Task: estimate the GGA-PBE result for In4Se3 [Pnnm].
Answer: volume per atom 29.4 Å³ per atom

Q: What does revPBE give for beta-lead dioxide [P4$_{2}$/mnm]?
A: The volume per atom is 15.2 Å³ per atom.
Measurements on PbO2 (P42/mnm) find a volume of 13.88 Å³/atom (diffraction).

Task: estimate the vdW-DF2 result for B20 PtAl [P2$_{1}$3].
Answer: ΔE$_{f}$ -0.99 eV/atom
In experiments on PtAl (P213), the formation enthalpy is -47.95 kcal/mol (298 K).

Task: estimate the DD-r2SCANH with spin-orbit coupling result for monoclinic Cl5 Pb2 Rb1 [P2$_{1}$/c] (r2SCAN+rVV10 optimized structure).
Answer: computed direct gap E$_{g}$^dir 5.10 eV
Measurements on it find a band gap of 4.83 eV (monoclinic).

Task: estimate the revPBE+D3 result for coulsonite (FeV$_{2}$O$_{4}$) (remark: D3 may have made this false).
Answer: computed bandgap energy 0.00 eV

Task: estimate the vdW-DF-cx result for orthorhombic Cu1 Rb1 Se3 Zr1 [Cmcm].
Answer: unit cell dimension a 3.869 angstrom, unit-cell parameter b 15.084 angstrom and unit-cell edge length c 10.119 angstrom
In the lab, it shows a = 3.895 Å (single crystal, 293 K, single-crystal X-ray diffraction, on the paper's own axes).

Q: What does BLYP give for sursassite Mn$_{2}$Al$_{3}$Si$_{3}$O$_{11}$(OH)$_{3}$?
A: The volume per atom is 9.6 Å³ per atom.
Measurements on Mn2Al3Si3O11(OH)3 (P21/m) find a volume of 9.33 Å³/atom (diffraction).

Q: What does LC-ωPBE give for orthorhombic Ba2 In1 Sm1 Te5 [Cmc2$_{1}$] (r2SCAN+rVV10 optimized structure) (remark: 4f levels left out)?
A: The computed direct gap E$_{g}$^dir is 5.59 eV.

Q: What does PBE0 give for monoclinic LaPO$_{4}$ (lanthanum phosphate) [P2$_{1}$/c]?
A: The G (polycrystalline average) is 52.7 GPa, the effective isotropic Young modulus Y is 137 GPa, the Poisson's ratio of a randomly oriented polycrystal is 0.297, the elastic tensor component C$_{11}$ is 247 GPa, the elastic tensor component C$_{12}$ is 73.5 GPa and the elastic tensor component C$_{13}$ is 71.3 GPa.
Experiment gives it a shear modulus of 58 GPa (polycrystal), a Young's modulus of 151 GPa (polycrystal) and a Poisson's ratio of 0.28 (monazite).

Q: What does LAK give for zinc-blende ZnS [F-43m]?
A: The Γ-point TO mode frequency is 270 1/cm.
Experiment gives ZnS (F-43m) a zone-centre TO phonon of 271 cm⁻¹ (zincblende, 300 K).

Q: What does PBE+D3 give for spherocobaltite (cobalt carbonate) (remark: D3 may have made this false)?
A: The bulk modulus B is 124 GPa.
In the lab, it shows a bulk modulus of 125 GPa.

Q: What does PBE+D3 give for tetragonal Ba2 Cl2 Cu3 O4 [I4/mmm]?
A: The unit cell dimension a is 5.531 angstrom and the unit-cell edge length c is 13.795 angstrom.
In the lab, it shows a = 5.514, c = 13.824 Å (polycrystal, 298 K, XRD Rietveld refinement).

Task: estimate the revPBE+D3 result for orthorhombic KVO$_{3}$ (potassium metavanadate) [Pbcm].
Answer: ΔE$_{f}$ -2.27 eV/atom
In the lab, it shows a formation enthalpy of -1170 kJ/mol (orthorhombic).

Task: estimate the r2SCAN0 result for PbCuAsS3 [Pmn21] (on the r2SCAN structure).
Answer: computed bandgap energy 2.57 eV
Measurements on it find a band gap of 1.33 eV (295 K).

Task: estimate the r2SCANh result for chalcopyrite zinc germanium arsenide.
Answer: bulk modulus B 72 GPa

Q: What does HSE06+D3 give for NaCl-type rubidium bromide?
A: The volume per atom is 39.1 Å³ per atom.
As measured, it has a volume of 40.65 Å³/atom (diffraction).